First-principles data

MnP-type platinum monogermanide (Pnma, no. 62), (100) surface plane, 11.5 Å thick film by PBEsol → calculated bandgap energy 0.00 eV [expt.: bulk PtGe (B31, Pnma): band gap 0 eV (a metal, no gap)]
ZnSnAsP (Cc, no. 9), (010) surface plane, 8.1 Å thick film by HSE06@PBE → calculated bandgap energy 1.23 eV
Li4PCl (R-3m), (11-20) surface, 10.5 Å film by LAK → calculated bandgap energy 1.64 eV
gamma-gallium(II) selenide, 2D form, 2 layers thick by HSE06@PBE → calculated bandgap energy 2.36 eV [expt.: GaSe (R3m): band gap 3.5 eV (film, doped, 1 layer, 77 K, Scanning tunnelling spectroscopy)]
LaNbO4 (I41/a), (001) surface, 11.7 Å film by PBE → calculated bandgap energy 3.92 eV [expt.: bulk LaNbO4 (monoclinic fergusonite, C2/c): band gap 4.35 eV (powder, UV-vis diffuse reflectance)]
PbGeP2 (P3m1, no. 156) by PBEsol0 → calculated bandgap energy 1.35 eV
CuAuAgSn (F-43m, no. 216) by r2SCAN → calculated bandgap energy 0.00 eV
barium chloride, (110) surface slab, approximately 10 Å thick by PBEsol+D3(BJ) → calculated bandgap energy 4.78 eV
MgMnN2 (I-42d, no. 122) by RPBE (remark: doubtful) → calculated bandgap energy 0.00 eV
CoPt2Ni2 (Imm2), (010) surface, 5.4 Å film by r2SCAN → calculated bandgap energy 0.00 eV
PAsO4 (Pnma, no. 62), 2D form, 1-layer by HSE06@PBE → calculated bandgap energy 6.15 eV
RbAuI3 (C2/m, no. 12), (010) surface plane, 11.8 Å thick film by SCAN → calculated bandgap energy 1.11 eV [expt.: bulk RbAuI3 (distorted double perovskite, monoclinic, C2/m): band gap 1.11 eV (powder absorption spectroscopy)]
WMoSi4 (C2/m) by optB88-vdW → calculated bandgap energy 0.00 eV
Tl3AsSe2S (Cm, no. 8), (010) surface plane, 14.4 Å thick film by HSE06@PBE → calculated bandgap energy 1.61 eV
cadmium telluride by PBE+D3(BJ) → calculated bandgap energy 0.74 eV [expt.: band gap 1.44 eV (298 K)]
beta-germanium(IV) nitride by r2SCAN → calculated bandgap energy 2.67 eV
Ca3Ag3P2As (P-62m, no. 189), (10-10) surface plane, 6.0 Å thick film by PBEsol → calculated bandgap energy 0.00 eV
Al2PAs (P3m1), (11-20) surface, 5.9 Å film by HSE06@PBE → calculated bandgap energy 1.79 eV
In3GaTeSe3 (Cm, no. 8) by HSEsol → calculated bandgap energy 0.89 eV
cadmium(II) chloride (R-3m, no. 166), 2D form, 2 layers thick by HSE06@PBE → calculated bandgap energy 5.09 eV [expt.: bulk CdCl2 (R-3m): band gap 6.4 eV (single crystal, near-normal-incidence reflectance)]
SrCaTi2O6 (P4/mmm, no. 123) by r²SCANh → calculated bandgap energy 3.03 eV
AgIn, (100) surface slab, ~7 Å thick, indexed on the ordered crystal's axes by PBE → calculated bandgap energy 0.00 eV
rock-salt barium sulphide (Fm-3m, no. 225), (110) surface plane, 6.7 Å thick film by HSE06 → calculated bandgap energy 2.02 eV [expt.: bulk BaS (rock salt, Fm-3m): band gap 3.78 eV (indirect)]
CuPt-ordered In0.5Al0.5P, (11-20) surface plane, 10.0 Å thick film by PBE+D3(BJ) → calculated bandgap energy 1.10 eV [expt.: In0.5Al0.5P (alloy, F-43m): smallest direct gap 2.61 eV (film, 6e+17 carriers per cm³, p-type cladding layer in laser structure, photoreflectance)]